DFT results

Calculations on In3Al3As5Sb [P3m1] with PET-MAD-S 1.6 (machine-learned potential) yield a bulk modulus of 59 GPa.
With PBEsol, we obtain for KBiHf₂O₆ [R3, rhombohedral] (remark: doubtful: two programs disagree under PBEsol) a bulk modulus of 123 GPa.
With MACE-MPA-0 (machine-learned potential), we obtain for AuCu₂Al [P4/mmm, tetragonal] a bulk modulus of 141 GPa.
Calculations on LiYbGa [P-6m2, hexagonal] with MACE-MPA-0 (machine-learned potential) yield a bulk modulus of 31 GPa.
With PET-OMat-S (machine-learned potential), we obtain for Zr₃Co₂Ga₃ [P-62m, hexagonal] a bulk modulus of 121 GPa.
With MACE-MPA-0 (machine-learned potential), we obtain for TiMn2Ga [P4/mmm] a bulk modulus of 120 GPa.
Calculations on AuAg₂Bi₄ [C2/m, monoclinic] (at the lattice parameters of AuAg₂Sn₄) with r2SCAN yield a bulk modulus of 114 GPa.
With rVV10, we obtain for C₅H₈BrIN₂OS [P-1, triclinic] a bulk modulus of 14 GPa.
With PET-OMat-S (machine-learned potential), we obtain for Ti₃Nb₃Ir₂ [Pmm2, orthorhombic] a bulk modulus of 192 GPa.
With MACE-MPA-0 (machine-learned potential), we obtain for PbMg₂O₃ [Immm, orthorhombic] a bulk modulus of 113 GPa.
With PBEsol, we obtain for CaCu6Ge2 [P4/mmm] a bulk modulus of 107 GPa.
With SevenNet-l3i5 (machine-learned potential), we obtain for Zr3VSi4C8 [P1] a bulk modulus of 192 GPa.
With PET-MAD-S 1.6 (machine-learned potential), we obtain for Cd₃Zn₃SeTe₅ [P3m1, trigonal] a bulk modulus of 43 GPa.
With EAM (force field), we obtain for Fe₇Co₉ [I4/mmm, tetragonal] a bulk modulus of 148 GPa.
With MACE-MPA-0 (machine-learned potential), we obtain for SnGe₁₁Si₂ [R3m, rhombohedral] a bulk modulus of 70 GPa.
With rev-vdW-DF2, we obtain for carbon dioxide [Pa-3, cubic] a bulk modulus of 10 GPa. As measured, it has a bulk modulus of 6.1 GPa (I).
With SevenNet-l3i5 (machine-learned potential), we obtain for Ca3NiN2O [P4/mmm] (remark: not the ground state) a bulk modulus of 81 GPa.
Calculations on Sc₂O₂Se [P-3m1, trigonal] with PBEsol yield a bulk modulus of 137 GPa.
Calculations on Ag₃BiSe₄ [I-42m, tetragonal] with PET-OMat-S (machine-learned potential) yield a bulk modulus of 44 GPa.
Calculations on HfB12 [Fm-3m] with PET-OMat-S (machine-learned potential) yield a bulk modulus of 241 GPa.
With MACE-MPA-0 (machine-learned potential), we obtain for CsK₂Cu₃C₆ [C2/m, monoclinic] a bulk modulus of 36 GPa.
Calculations on Cu6AlGe [P4/mmm] with HSE06 yield a bulk modulus of 126 GPa.
With MACE-MPA-0 (machine-learned potential), we obtain for Sn5Ge10C [P3m1] a bulk modulus of 57 GPa.
Calculations on rock-salt niobium nitride (at the lattice parameters of HfN) with PBEsol yield a bulk modulus of 237 GPa. In the lab, NbN (Fm-3m) shows a bulk modulus of 319 GPa (on a polycrystal).